Computed values

[r2SCAN+rVV10] Li4CaAs2 in R-3m: V/N = 17.8 Å³ per atom
[r2SCAN+rVV10] Pb2LuTaO6 in I4: net magnetization = 0.00 μ_B/atom
[r2SCAN+U+rVV10] Ag7V2O2Cl9 in Immm: volumetric mass density = 5.16 g/cm3, DOS at EF = 0.169 per eV per atom
[r2SCAN+rVV10] BaReO3Cl3 in Cc: enthalpy of formation = -2.05 eV/atom
[r²SCAN] KSc(SO4)2 in C2/m: volumetric mass density = 2.58 g/cm3, energy relative to the most stable decomposition products = -22 meV/atom, E_coh = 5.00 eV/atom; vs lab value: density 2.49 g/cm³ (monoclinic, KFe(SO4)2 type, directly measured density)
[HSE] K2Cd(SeO3)2 in R-3m: V/N = 16.4 Å³ per atom; vs lab value: volume 16.14 Å³/atom (298 K, diffraction)
[HSE] NaTlRe2O8 in I-4: theoretical minimum direct energy gap = 4.20 eV
[HSE] SiBrF3 in R3m: V/N = 32.0 Å³ per atom
[GGA-PBE] orthorhombic Pd2Sn: net magnetization = 0.00 μ_B/atom
[HSE] Bi4GeS7 in P-3m1: theoretical VBM–CBM gap = 1.31 eV
[r2SCAN+rVV10] K2CoO3 in Cmcm: theoretical minimum direct energy gap = 1.29 eV
[r2SCAN+U] LiCr3O6 in R3: V/N = 9.3 Å³ per atom